Computed values

DFT-r2SCAN gives the (102) face of tetragonal Cu4TlS3 (P4/mmm) a γ_surf of 0.26 J/m^2. DFT-r2SCAN predicts that triclinic In31HgO48 (P-1) has a ΔHf of -1.79 eV atom⁻¹. GW (G0W0 from r2SCAN) gives monoclinic GaCdLiS3 (Cc) (start: r²SCAN) a calculated energy gap of 3.98 eV. DFT-r2SCAN gives tetragonal Zn3CdTe4 (I-42m) a theoretical density of 5.65 g/cm³, a signed distance to the hull of all other phases (positive above) of 7 meV atom⁻¹ and a cohesive energy (E_coh) of 2.38 eV atom⁻¹. r2SCAN+D4 predicts that BiSb3Te6 (R3m) has a ΔHf of -0.16 eV atom⁻¹. DD-r2SCANH gives tetragonal Be2SiO4 (I-42d) a calculated energy gap of 10.21 eV. In experiments on Be2SiO4 (R-3), the band gap is 8.5 eV (single crystal, 300 K, estimate from VUV reflection and luminescence excitation spectra). DFT-r2SCAN predicts that the (331) surface of Ni2AlSi (Fm-3m) (no spin) has a γ_surf of 1.56 J/m^2. DFT-r2SCAN gives cubic BeMg6B14O26F4 (F23) a magnetic moment of 0.00 Bohr magnetons per atom. DFT-r2SCAN predicts that monoclinic WNb31Ge15B (Cm) has a ΔHf of -0.48 eV atom⁻¹. DFT-HSE06 predicts that monoclinic AgBF6 (C2/m) has a calculated minimum direct band gap of 1.77 eV and a calculated E_gap with SO coupling of 1.74 eV. DFT-HSE06 predicts that monoclinic Cs2C2O4 (P21/c) has a calculated minimum direct band gap of 5.93 eV. DFT-r2SCAN gives rhombohedral Co15Zn8LuS32 (R-3m) a shear modulus G of 57 GPa and an elastic modulus (E) of 147 GPa. DFT-r2SCAN gives SrRhGe3 (P4/nmm) a ΔHf of -0.44 eV atom⁻¹. DFT-r2SCAN predicts that the (01-12) face of rhombohedral Ta2CaN2 (R-3m) has a workfunction of 1.89 eV. DFT-r2SCAN predicts that RbMn6Ge2 (P4/mmm) has a ΔHf of -0.06 eV atom⁻¹. DFT-r2SCAN predicts that rhombohedral Hf3ScCaN5 (R3m) has a ΔHf of -1.96 eV atom⁻¹.